| formula | symmetry | case | theory | computed band gap [eV] | measured |
|---|---|---|---|---|---|
| ordered Cd$_{0.5}$Zn$_{0.5}$Se | P6$_3$mc, #186 | -1.5% equibiaxial strain in (0001) | HSE06@PBE | 1.59 | unstrained Cd0.5Zn0.5Se (alloy, F-43m): band gap 2.1 eV (experimental value quoted from Adachi's 2009 compilation) |